Compound  Space group  Method  Volume [Å^3/atom]  experimental value
Pd2PtAl6  #1  r2SCAN  16  -
Sc2MgN  P63/mmc  r2SCAN  18  -
NaSnP  #186  r2SCAN  26  -
Mg13Mn17O48  #2  r2SCAN+U  11  -
Nb2BC  Cmcm  r2SCAN+rVV10  11  -
ScMn2  Cmcm  r2SCAN  17  -
La12Ta3ReO28  Pm  r2SCANh  15  -
Sr3La2Pb3  P63/mcm  r2SCAN  38  -
eta-Mn3N2  -  r2SCAN  11  -
Ti5Mo2Zn2C6  #164  r2SCAN  11  -
K2LiV5O14·5H2O  P-1  r2SCAN  11  -
Y2Ge5  #59  r2SCAN  21  -
antiperovskite Ni3CdN  -  r2SCAN  11  volume = 11.40 Å³/atom (diffraction)
Hf18Si19  P-4m2  r2SCAN  17  -
CaAs2O6  #193  r2SCAN  12  -
Mo3ReC2  #187  r2SCAN  12  -